As measured, Nb2O5 (P2/m) has a formation enthalpy of -454 kcal/mol (high-temperature form, 298 K). Nb2O5 (P2/m, monoclinic) was studied in DFT-PBEsol, where its E_f equals -2.75 eV atom⁻¹. Within PET-OMat-S (machine-learned potential), ZrSiC2 (P63mc, hexagonal) is found to have a cell volume per atom of 13.6 Å³/atom. Experiment gives HfS2 (P-3m1) a bulk modulus of 31.9 GPa. Within PET-MAD-S 1.6 (machine-learned potential), HfS2 (Fd-3m) is found to have a compression modulus of 47 GPa. In the lab, unstrained CuGaO2 (rhombohedral delafossite, R-3m) shows a highest zone-centre phonon of 729 cm⁻¹ (Raman spectroscopy). 2H delafossite CuGaO2 (+1.6% (0001) biaxial strain) was studied in DFT-PBE (remark: without LO-TO splitting), where its ω_max(Γ) equals 710 cm^-1. Ba2BiTaO6 (R-3) (+2% biaxial strain in the (0001) plane) was studied in PET-OMAD-S (machine-learned potential), where its cell volume per atom equals 15.9 Å³/atom. CsAsF6 (R-3, rhombohedral) was studied in DFT-PBEsol (remark: doubtful; without LO-TO splitting), where its ω_max(Γ) equals 628 cm^-1. Measurements on unstrained Mg2SiO4 (Fd-3m) find a highest zone-centre phonon of 834 cm⁻¹ (Raman). Mg2SiO4 (Fd-3m) (+1.8% shear strain between [001] and [110]) was studied in rigid-ion Morse (force field) (remark: without LO-TO splitting), where its ω_max(Γ) equals 882 cm^-1. Pb2ZrTiO6 (I4mm) was studied in PET-OMat-S (machine-learned potential), where its cell volume per atom equals 14.1 Å³/atom. SrCaHfTiO6 (F-43m, cubic) (lattice parameters set to SrCaHfZrO6 values) was studied in revTPSS, where its me* equals 0.69 m0. Within DFT-PBEsol, LaGdB12 (Fm-3m) is found to have a calculated band gap of 0.00 eV. ZrSn3S8 (C2/m, monoclinic) (uniaxial [010] strain of -0.5%) was studied in PBE+D3(BJ), where its cell volume per atom equals 22.4 Å³/atom. Within vdW-DF2, Sc2TaBiO8 (I-4) (on the lattice of Sc2TaNbO8) is found to have a me* of 1.45 m0.